Computed values

Sc3PtCu2 (P-3m1) was studied in GGA-PBEsol, where its G equals 44 GPa and its Young's modulus equals 118 GPa. ordered Mg0.2Hg0.4Cd0.4Te (I-4m2, no. 119) was studied in r2SCAN+rVV10, where its κ_ph,a (300 K, r2SCAN BTE) equals 0.75 W/(m K), its BTE-calculated b-direction phonon thermal conductivity κ_ph at 300 K in r2SCAN equals 0.75 W/(m K), its κ_L,c(300 K) from DFT (r2SCAN) + phonon BTE equals 0.50 W/(m K), its thermal-conductivity-weighted median phonon mean free path at 300 K from r2SCAN BTE calculations equals 7.4 nm, its lattice contribution to the thermal conductivity at 300 K (directional average, single isotope per element, r2SCAN + BTE) equals 0.67 W/(m K) and its 4-phonon to total scattering rate ratio for heat-carrying modes (phonon BTE, r2SCAN, 300 K) equals 38.8 %. AlLi4Sr (P6/mmm, no. 191) was studied in anisotropic Eliashberg theory in r2SCAN, where its Tc within anisotropic Migdal-Eliashberg theory at the r2SCAN level equals 0.7 K. The (001) facet of Ba2FeO4 (P2_1/c, no. 14) was studied in r2SCAN meta-GGA, where its E_surf equals 0.60 J/m². Within r2SCAN meta-GGA, the (311) facet of InP (indium monophosphide) (remark: may be polar) is found to have an E_surf of 0.90 J/m². When InP (F-43m) is measured, the surface energy is 0.86 J/m² ((110) face, fracture surface energy). Within r2SCANh, YAsTe (Pnma) is found to have a calculated smallest valence-to-conduction band separation at the same k-point of 0.66 eV, a calculated energy gap including spin-orbit interaction of 0.61 eV, a calculated density of 6.36 g/cc and a decomposition energy (negative if stable) of -7 meV/atom. Within HSE06+D3, Zn(OH)Cl (P63mc) is found to have an ω_max(Γ) in HSE06 without LO-TO splitting of 3769 cm^-1, a HSE06 intensity of the strongest IR band as a share of the total IR intensity of 34 %, an IR intensity of the strongest mode (HSE06) of 551 km/mol per formula unit and a volume-normalized sum of all IR mode intensities calculated with HSE06 of 33.31 km/mol per Å³. Within r2SCAN+rVV10, Rb3Y(BO3)2 (P-3m1) is found to have a G of 18 GPa and a Young's modulus of 48 GPa. Within r2SCAN meta-GGA, Ca3V2O8 (tricalcium divanadate) (C2/m, no. 12) is found to have an atomic volume of 12.9 Å^3/atom. CoTi2O5 (Cmcm) was studied in r2SCAN+DMFT at 600 K with no U on the anions, where its DMFT absorption onset (α = 5 μm⁻¹) in the insulating state equals 2.9 eV, its share of incident solar energy absorbed by a 200 nm thin film in DMFT equals 12.1 %, its α(633 nm) from DMFT equals 0.0 per μm, its R(633 nm) from DMFT equals 17 % and its energy gap of the paramagnetic state in the DFT+DMFT calculation of optical properties equals 2.3 eV. CdCu2Se2SiTe2 (Fmm2, no. 42) was studied in perturbation theory (r2SCAN), where its electronic relative permittivity ε_el provided to AMSET equals 9.8. Within r2SCAN meta-GGA, the (10-2) facet of ordered NiGe0.75Si0.25 (P2_1/m, no. 11) (spin polarization neglected) is found to have an E_surf of 1.56 J/m². wurtzite gallium(III) antimonide (P6_3mc, no. 186) was studied in r2SCAN meta-GGA, where its formation energy from the elements equals -0.22 eV per atom. When GaSb (F-43m) is measured, the formation enthalpy is -41.9 kJ/mol. Within HSE06 hybrid DFT, Cu2RbS4Ta (Ama2, no. 40) is found to have a net magnetization of 0.00 μB per atom. Cd3STe2 (Imm2, no. 44) was studied in r2SCAN meta-GGA, where its atomic volume equals 31.6 Å^3/atom. TiSn2O4 (Pbam) (no spin) was studied in r2SCAN+rVV10, where its G equals 23.9 GPa and its Young's modulus equals 64.2 GPa. The (211) facet of BeCu2SnTe4 (I-42m, no. 121) was studied in r2SCAN+rVV10, where its E_surf equals 0.53 J/m². Within strained cells' stresses (r2SCAN+rVV10), MgCN2 (R-3m) is found to have a longitudinal elastic modulus (AMSET input) of 146 GPa. Within r2SCAN meta-GGA, Cu4MnTe4 (I-42m, no. 121) is found to have a K_0 of 56 GPa. Within r2SCAN meta-GGA, BeK2SnTe4 (I-42m, no. 121) is found to have an atomic volume of 32.7 Å^3/atom. Within r2SCAN meta-GGA, Ca3GaN3 (P2_1/c, no. 14) is found to have a formation energy from the elements of -0.92 eV per atom. Within DD-RSH-CAM with spin-orbit coupling, Be2CuGaS4 (I-4, no. 82) is found to have an offset of the lowest direct gap above the band gap calculated with DD-RSH-CAM of 0.00 eV. NaO4V2 (Pmmn, no. 59) was studied in HSE06 hybrid DFT, where its calculated smallest valence-to-conduction band separation at the same k-point equals 0.99 eV. YSc2N3 (P-3m1) was studied in HSE06 hybrid DFT, where its calculated smallest valence-to-conduction band separation at the same k-point equals 1.76 eV, its calculated density equals 4.94 g/cc and its decomposition energy (negative if stable) equals 54 meV/atom.